{"compound": "rhombohedral Sb₂Te₃", "space_group": "R3̄m, rhombohedral", "method": "vdW-DF2", "calculated bandgap [eV]": 0.2, "expt.": "band gap = 0.3 eV (rhombohedral)"}
{"compound": "MnI₂", "space_group": "P3̄m1, trigonal", "system": "r2SCAN+U+rVV10 relaxed structure", "method": "PBEsol with ACBN0's U's", "calculated bandgap [eV]": 4.0, "expt.": "MnI2 (P-3m1): band gap = 4.4 eV (film, 1 layer, scanning tunnelling microscopy and spectroscopy)"}